DFT results

## Ca4Mg2CoRh3 in C2
MACE-MPA-0 (machine-learned potential) results
formation energy: -0.30 eV per atom

## tetragonal ordered NpOI0.75Br0.25 in I4mm
rev-vdW-DF2 results
formation energy: -2.31 eV per atom

## hexagonal Ir3Mo in P63/mmc
GGA-PBEsol results
formation energy: -0.35 eV per atom

## monoclinic NbP2 in C2/m
PET-OMAD-S (machine-learned potential) results
formation energy: -0.79 eV per atom

## monoclinic ordered ZnSn0.75Si0.25P2 in C2
WC results
remark: doubtful: it includes the strain energy of another functional's geometry
formation energy: -0.19 eV per atom

## Rh2CoCu2Al5 in Amm2
MACE-MPA-0 (machine-learned potential) results
formation energy: -0.65 eV per atom

## orthorhombic ordered Ge0.25Si0.75 in Pmmn
PET-OMAD-S (machine-learned potential) results
formation energy: 0.01 eV per atom

## Zr3W3C5 in Cm
rev-vdW-DF2 results
remark: doubtful: it includes the strain energy of another functional's geometry
formation energy: -0.52 eV per atom

## trigonal BiBaLiCl6 in P312
SevenNet-l3i5 (machine-learned potential) results
formation energy: -1.73 eV per atom

## orthorhombic SnAg2Se3 in Fdd2
GGA-PBEsol results
formation energy: -0.19 eV per atom

## trigonal Mo2WTaP4 in P3m1
r2SCAN+SOC results
remark: doubtful: it includes the strain energy of another functional's geometry
formation energy: -0.69 eV per atom

## orthorhombic ordered ZrFe4Si1.5Ge0.5 in Amm2
MACE-MPA-0 (machine-learned potential) results
formation energy: -0.45 eV per atom

## orthorhombic As2Se3 in Pnma
LDA results
remark: doubtful: it includes the strain energy of another functional's geometry
formation energy: -0.07 eV per atom
experimental value: As2Se3 (P21/c): formation enthalpy -85.9 kJ/mol (at 298 K, by fluorine combustion calorimetry)

## NaLiCa2In2F12 in P3
HSE results
formation energy: -3.15 eV per atom

## hexagonal Sn2Al3RhY3 in P-62m
r²SCAN results
formation energy: -0.85 eV per atom

## monoclinic Ta2PtTe3Se3 in Cm
optB88-vdW results
remark: doubtful: it includes the strain energy of another functional's geometry
formation energy: -0.50 eV per atom

## monoclinic Pd2Co8Fe3 in C2/m
r²SCAN results
remark: doubtful: it includes the strain energy of another functional's geometry
formation energy: 0.00 eV per atom

## monoclinic Zr3HfMgN5 in Cm
MACE-MPA-0 (machine-learned potential) results
formation energy: -1.64 eV per atom

## tetragonal ZnRh9W2 in P4/mmm
r2SCAN+SOC results
formation energy: -0.25 eV per atom

## monoclinic Ir2VSe6 in C2/m
N12 results
remark: doubtful: it includes the strain energy of another functional's geometry
formation energy: -0.34 eV per atom

## monoclinic Pd2WHfZr4Si8 in Cm
LAK results
remark: doubtful: it includes the strain energy of another functional's geometry
formation energy: -0.45 eV per atom

## Nb2V3Al in R-3m
GGA-PBEsol results
formation energy: -0.12 eV per atom

## orthorhombic Co6VMn2Ge3 in Immm
r²SCAN results
formation energy: -0.30 eV per atom

## monoclinic AuKBr3 in C2/m
vdW-DF3-opt2 results
remark: doubtful: it includes the strain energy of another functional's geometry
formation energy: -1.04 eV per atom